First-principles data

Q: What does DFT (PBEsol) give for Cu2Nb3 in I4/mmm, no. 139 (at the lattice parameters of V3Cu2)?
A: The electrical resistivity at 300 K is 14.3 uOhm cm.

Q: What does r2SCAN meta-GGA give for MoW in Cmmm, no. 65?
A: The electrical resistivity at 300 K is 5.3 uOhm cm.

Q: What does r2SCAN meta-GGA give for IrAg3 in Cmmm (on the lattice of IrRh3)?
A: The electrical resistivity at 300 K is 6.2 uOhm cm.

In the lab, ReO3 (Pm-3m) shows a resistivity of 6.95 μΩ cm (300 K).
Task: estimate the r2SCAN meta-GGA result for cubic rhenium(VI) oxide in Pm-3m, no. 221.
Answer: electrical resistivity at 300 K 5.9 uOhm cm

Q: What does r2SCAN meta-GGA give for Nb2Rh in I4/mcm?
A: The electrical resistivity at 300 K is 59.9 uOhm cm.

Q: What does r2SCAN meta-GGA give for BaMgSr2 in P4mm, no. 99?
A: The electrical resistivity at 300 K is 46.9 uOhm cm.

Q: What does r2SCAN meta-GGA give for HfTi2Zn in I4/mmm, no. 139?
A: The electrical resistivity at 300 K is 69.1 uOhm cm.

Q: What does DFT (PBEsol) give for Pt2Ta5Zr in P-4m2, no. 115 (at the lattice parameters of TiTa5Pt2)?
A: The electrical resistivity at 300 K is 96.3 uOhm cm.

Q: What does DFT (PBEsol) give for MoP4TaW2 in P-6m2, no. 187?
A: The electrical resistivity at 300 K is 16.4 uOhm cm.

Task: estimate the r2SCAN meta-GGA result for GaLaNi2 in P6_3/mmc, no. 194.
Answer: electrical resistivity at 300 K 29.9 uOhm cm

Task: estimate the DFT (PBEsol) result for InLi6Sn in P-6m2, no. 187 (at the lattice parameters of Mg6InSn).
Answer: electrical resistivity at 300 K 56.4 uOhm cm

Task: estimate the r2SCAN meta-GGA result for Y2SbTe in R3m.
Answer: electrical resistivity at 300 K 63.1 uOhm cm

Q: What does r2SCAN meta-GGA give for MgPd2Zr in P6_3/mmc, no. 194?
A: The electrical resistivity at 300 K is 26.2 uOhm cm.

Task: estimate the DFT (PBEsol) result for HfScZn2 in Fm-3m, no. 225.
Answer: electrical resistivity at 300 K 39.9 uOhm cm

Q: What does r2SCAN meta-GGA give for C2GaSiTi4 in P-6m2, no. 187?
A: The electrical resistivity at 300 K is 20.4 uOhm cm.

As measured, Pd (Fm-3m) has a resistivity of 10.8 μΩ cm (293 K).
Q: What does DFT (PBEsol) give for palladium in Fm-3m, no. 225?
A: The electrical resistivity at 300 K is 8.0 uOhm cm.

Q: What does r2SCAN meta-GGA give for GeNi5Si in P4/mmm, no. 123?
A: The electrical resistivity at 300 K is 15.5 uOhm cm.

Q: What does DFT (PBEsol) give for NScZr2 in Cmmm, no. 65?
A: The electrical resistivity at 300 K is 22.1 uOhm cm.

Q: What does r2SCAN meta-GGA give for HfTiN2 in Pmma (on the lattice of HfMoN2)?
A: The electrical resistivity at 300 K is 35.4 uOhm cm.

In the lab, unstrained Ir (Fm-3m) shows a resistivity of 5.26 μΩ cm (300 K, electrical conductivity).
Q: What does r2SCAN meta-GGA give for fcc iridium (uniaxial strain ε = -1.5% along [111])?
A: The electrical resistivity at 300 K is 4.5 uOhm cm.

Q: What does r2SCAN meta-GGA give for Ir2In3 in P-3m1?
A: The electrical resistivity at 300 K is 17.6 uOhm cm.

Q: What does r2SCAN meta-GGA give for InNbTa2 in P4/mmm, no. 123?
A: The electrical resistivity at 300 K is 28.9 uOhm cm.

Task: estimate the DFT (PBEsol) result for NbPtSi in P6_3mc, no. 186.
Answer: electrical resistivity at 300 K 83.5 uOhm cm

Task: estimate the DFT (PBEsol) result for calcium magnesium silicide in P6_3mc, no. 186 (remark: doubtful).
Answer: electrical resistivity at 300 K 52.8 uOhm cm